Computed values

Compound & Space group & System & Functional & Remark & Result & measured \\
\hline
Cs4Sr2Cl4IBr3 & Amm2 & - & DD-RSH-CAM & - & calculated energy band gap 7.01 eV & - \\
B2 tin telluride & - & pressurized to 8 GPa & DFT-PBEsol & - & atomic volume 24.5 Å3/atom & SnTe (Fm-3m) at ambient pressure: volume 31.55 Å³/atom (diffraction) \\
monoclinic Ag2YGaGeO6 & C2, no. 5 & in the Ag2InGaGeO6 lattice & hybrid DFT (HSE06) & - & calculated energy band gap 2.77 eV & - \\
GaAl3P3As & P3m1 & - & PBEsol+D3(BJ) & - & Debye characteristic temperature from elastic data 444.3 K & - \\
cubic perovskite thallium manganese fluoride & - & - & PBEsol+DMFT & - & largest long-lived d-shell local moment in the paramagnetic state 4.906 μ_B; maximum equal-time d-shell moment 4.915 μ_B & - \\
monoclinic Pt2SbN3 & P2_1, no. 4 & in the Pt2AsN3 lattice & hybrid DFT (HSE06) & - & calculated energy band gap 0.86 eV & - \\
trigonal Gd2S2Te & P-3m1, no. 164 & - & SOGGA & doubtful & me* 5.31 m₀ & - \\
trigonal Ni2Au3CuSn6 & P-31m, no. 162 & - & MACE-MPA-0 (machine-learned potential) & - & C44 34.08 GPa; Poisson's ratio (Voigt–Reuss–Hill average) 0.339; polycrystalline longitudinal sound velocity 3.511 km/s; polycrystalline shear wave velocity 1.735 km/s; Debye characteristic temperature from elastic data 211.1 K & - \\
LaCeCu2Si2 & P-3m1 & - & hybrid DFT (HSE06) & - & calculated energy band gap 0.00 eV & - \\
rhombohedral ScMn3S4 & R-3m, no. 166 & - & optPBE-vdW & - & density of states within about 0.4 eV of the Fermi energy 0.491 states/eV per atom; maximum spin magnetic moment on a single atom 4.047 μ_B & - \\
B2Br3I3 & Pm & at 6 GPa & vdW-DF3-opt1 & - & calculated minimum vertical band gap 2.097 eV & - \\
tetragonal cesium lead bromide & - & under uniaxial strain of -3% in the [100] direction & WC & - & calculated minimum vertical band gap 1.846 eV & - \\
orthorhombic RuAgCo & Pmm2, no. 25 & - & DFT-PBEsol & - & magnetic moment 0.60 μB per atom & - \\
monoclinic C10H2F2O2S2 & C2/c, no. 15 & - & SevenNet-0+D3(BJ) (machine-learned potential) & - & atomic volume 12.9 Å3/atom & - \\
cubic strontium hexaboride & Pm-3m, no. 221 & - & RPA@r2SCAN & - & formation energy -0.50 eV per atom & formation enthalpy -50.4 kcal/mol, or -0.312 eV/atom (298 K) \\
Sr2IrPtSi2 & P-4m2 & - & BLYP & - & formation energy -0.75 eV per atom & - \\
trigonal Ta2ReS2Se4 & P3m1, no. 156 & - & MS0 & - & density of states within about 0.2 eV of the Fermi energy 0.694 states/eV per atom & - \\
orthorhombic In3GaAl2As6 & C222, no. 21 & - & LAK & - & calculated minimum vertical band gap 1.338 eV & - \\
Ru2Co3Pd2 & C2/m & - & DFT-PBEsol & - & magnetic moment 0.70 μB per atom & - \\
hexagonal Ti4GaSn & P-6m2, no. 187 & (0001) biaxial strain, ε = +1% & DFT (r2SCAN) & - & density of states within about 0.2 eV of the Fermi energy 0.940 states/eV per atom; E_strained − E_unstrained 2.937 meV per atom; mean in-plane stress (negative in compression) 2.948 GPa & - \\
triclinic SiSbTe3 & P1, no. 1 & - & r2SCAN+rVV10 & - & density of states within about 0.4 eV of the Fermi energy 0.354 states/eV per atom; energy measured from that of the Cm ordering with an unlike-pair fraction of 33% -4.840 meV per atom & - \\
rhombohedral AgCS3 & R-3c, no. 167 & - & hybrid DFT (HSE06) & doubtful: it includes the strain energy of another functional's geometry & formation energy 0.32 eV per atom & - \\
tetragonal NiAuCuIn & P4_222, no. 93 & - & DFT (r2SCAN) & - & ρ 12.19 g cm⁻³; mean distance to the closest neighbouring atom 2.654 Å; a 6.196 Å; unit cell dimension c 6.158 Å & - \\
tetragonal ScTiMn4 & P4/mmm, no. 123 & - & PET-OMat-S (machine-learned potential) & - & atomic volume 13.3 Å3/atom & - \\
hexagonal Fe6BGe2 & P-62m, no. 189 & - & PBEsol+SOC & - & calculated energy band gap 0.00 eV & - \\
C8H6IN & P-1 & - & PET-OMAD-S+D3(BJ) (machine-learned potential) & without LO-TO splitting & highest Γ-point phonon frequency 3110 1/cm & - \\
tetragonal TiCoCu & I4mm, no. 107 & (001) biaxial strain, ε = +2.4% & EAM (force field) & doubtful: it relaxed to a cell whose proportions differ from the given one's by over 8% & E_strained − E_unstrained 3.539 meV per atom; mean in-plane stress (negative in compression) 1.872 GPa & - \\
orthorhombic FePtNi2Si5 & Imm2, no. 44 & - & N12 & - & atomic volume 13.2 Å3/atom & - \\
tetragonal NbCo2Fe & P4/mmm, no. 123 & - & rVV10 & not the ground state & C12 143.8 GPa; C13 167.4 GPa; C33 272.6 GPa; C44 107.0 GPa; maximum spin magnetic moment on a single atom 2.767 μ_B; MAE (positive for easy axis) 0.009 meV per atom & - \\
SrCaIrPtSn4 & Amm2 & - & DFT-PBEsol & - & density of states within about 0.2 eV of the Fermi energy 0.387 states/eV per atom & - \\
BaSrCl4 & P4/mmm & - & DFT-PBEsol & doubtful: two programs disagree under PBEsol & reciprocal of the direction-averaged inverse hole effective mass 1.187 m₀ & - \\
tetragonal Sr2RuS4 & I4/mmm, no. 139 & pressurized to 4 GPa & DFT (r2SCAN) & - & atomic volume 21.7 Å3/atom & - \\